1. Sc₄FeRu₃ (Im3̄m): WC calculated band gap 0.0 eV
2. Al₂NP (P3m1), under biaxial strain of -0.8% in the (112̄0) plane: HSEsol calculated band gap 0.3 eV
3. GaIn₃As₄ (P2/m), under an applied pressure of 1.5 GPa: HSEsol calculated band gap 0.0 eV; vs measured: In0.75Ga0.25As (alloy, F-43m) at ambient pressure: band gap = 0.57 eV (12 K, band-to-band photoluminescence peak)
4. Rb₄AuI₃ (Cmmm), under an applied pressure of 2 GPa: CAM-B3LYP calculated band gap 6.6 eV